First-principles data

* K₂BeSiO₄ [I4̄]: r2SCAN cell volume per atom 12.5 Å³/atom
* Sr₃Ga₂TiO₈ [Pc]: r2SCAN cell volume per atom 12.8 Å³/atom
* Ru₃RhGe₄ [R3]: r2SCAN cell volume per atom 14.4 Å³/atom
* TlScSe₂ [P6₃/mmc]: r2SCAN+rVV10 cell volume per atom 25.9 Å³/atom
* Ac₃RuIr₂Sn₃ [P6̄2m]: BEEF-vdW cell volume per atom 25.3 Å³/atom
* Rb₂CrCl₆ [I4/mmm]: r2SCAN+rVV10 cell volume per atom 25.8 Å³/atom
* Li₂In [Cmcm]: r2SCAN cell volume per atom 18.6 Å³/atom
* KBa₂Cu₃P₃ [P6̄m2]: PBEsol cell volume per atom 22.4 Å³/atom
* CaMnAs₂ [Imm2]: r2SCAN cell volume per atom 21.2 Å³/atom
* Mg₂Ni₃Be [R3̄m]: r2SCAN cell volume per atom 12.3 Å³/atom
* CaZnNI [Cmcm]: r2SCAN cell volume per atom 24.1 Å³/atom
* ordered Ba₀.₅Sr₀.₅Bi₃ [Fm3̄m]: r2SCAN+rVV10 cell volume per atom 32.5 Å³/atom
* SrMg₂In₂ [I4/mmm]: r2SCAN+rVV10 cell volume per atom 27.8 Å³/atom
* Sb₂OSe₂ [C2]: vdW-DF-cx cell volume per atom 22.7 Å³/atom
* Mg₂ZnWN₄ [I4̄2m]: r2SCAN cell volume per atom 12.6 Å³/atom
* KTaF₆ [P4₂/mcm]: r2SCAN cell volume per atom 16.8 Å³/atom
* HfCuSi [Pnma]: r2SCAN cell volume per atom 15.0 Å³/atom
* Mo₃Te₂S₄ [Cmcm]: r2SCAN+rVV10 cell volume per atom 20.8 Å³/atom
* Mg₂InO₂(BO₃) [Pbam]: r2SCAN cell volume per atom 10.3 Å³/atom
* NaReP₂ [P6₃/mmc]: r2SCAN+rVV10 cell volume per atom 17.0 Å³/atom
* YHF [R-3m]: r2SCAN+rVV10 cell volume per atom 12.4 Å³/atom
* PbS [Cmcm]: r2SCAN+rVV10 cell volume per atom 25.8 Å³/atom; vs measured: PbS (Fm-3m): volume = 26.06 Å³/atom (250 K, diffraction)
* Ba2BiSnO6 [Fm-3m]: r2SCAN cell volume per atom 15.4 Å³/atom
* Sn3TeI2Br2 [P-3m1]: r2SCAN+rVV10 cell volume per atom 35.8 Å³/atom
* TaS₂ [R3̄m]: optB86b-vdW cell volume per atom 19.7 Å³/atom; vs measured: TaS2 (Fmm2): volume = 35.06 Å³/atom (diffraction)
* YRu₃Si₂ [P6/mmm]: r2SCAN cell volume per atom 16.0 Å³/atom
* HfZrAs [I4/mmm]: r2SCAN cell volume per atom 19.5 Å³/atom
* Zn(IO₃)₂ [P3]: r2SCAN+rVV10 cell volume per atom 13.8 Å³/atom
* RbKSe3 [Cmc21]: r2SCAN+rVV10 cell volume per atom 31.4 Å³/atom
* La₂ThO₄Te [P4/mmm]: HSE06 cell volume per atom 19.2 Å³/atom
* Mg2CdF6 [P-31m]: r2SCAN cell volume per atom 12.2 Å³/atom
* TaTc₂P [Fm3̄m]: PBE cell volume per atom 14.4 Å³/atom